DFT results

Within r2SCAN+rVV10, SiBiTe3 [P-31m] is found to have a formation energy of -0.22 eV per atom.
Within MS2, Sc2SeS [R-3m] is found to have a volume of 18.9 Å³ per atom.
Within DFT (PBEsol), Ti5Ir [Cmmm] (remark: without LO-TO splitting) is found to have a highest zone-center phonon of 277 cm⁻¹.
Within r2SCAN+D3(BJ), As1 Br4 La4 P1 [C2/m] is found to have a lattice constant a of 21.43 Å, a lattice constant b of 4.287 Å, a lattice constant c of 7.419 Å, a density of 5.095 g/cm³, a mean distance to the nearest neighbour of 3.013 Å and a β of the conventional cell of 110.2 °.
Nb6 Ti2 Zr1 [Fmmm] was studied in DFT (r2SCAN), where its density of states within about 0.4 eV of the Fermi level equals 1.465 states/eV per atom, its highest zone-centre vibration of the computed cell equals 189.2 cm⁻¹ and its energy of mixing from TiNb2 and ZrNb2 in the I4/mmm structure equals 14.38 meV/atom.
Ag1 Hf1 Pd2 [P4/mmm] was studied in WC, where its density of states within about 0.2 eV of the Fermi level equals 0.315 states/eV per atom and its mean Fermi velocity equals 6.586 10⁵ m/s.
ordered Ge0.5Si0.5O2 [Cmmm] (+1% biaxial strain in the (001) plane) was studied in DFT (r2SCAN), where its lowest optical phonon at the zone centre (negative if imaginary) equals 199.3 cm⁻¹, its mean lattice thermal conductivity at 300 K equals 47.24 W/(m K) and its mean lattice thermal conductivity at 300 K with a single isotope of each element equals 49.29 W/(m K).
Within DFT (PBEsol), Ge1 Si5 Ta1 Ti2 [C2] (remark: without LO-TO splitting) is found to have a highest zone-center phonon of 405 cm⁻¹.
NiSb2 [Fm-3m] was studied in DFT (r2SCAN), where its lowest optical phonon at the zone centre (negative if imaginary) equals 117.3 cm⁻¹.
Within hybrid DFT (HSE06), ilmenite-type TiNiO3 (remark: not the ground state) is found to have a largest spin moment on one atom of 1.740 μB. As measured, TiNiO3 (R-3) has an ordered moment of 2.25 μB (powder, for Ni, neutron diffraction).
Pb1 S3 Ti1 [P4mm] was studied in rSCAN, where its calculated band gap equals 0.47 eV.
Within DFT (PBEsol), Al1 B4 Mo1 [P6/mmm] is found to have a density of states within about 0.2 eV of the Fermi level of 0.378 states/eV per atom.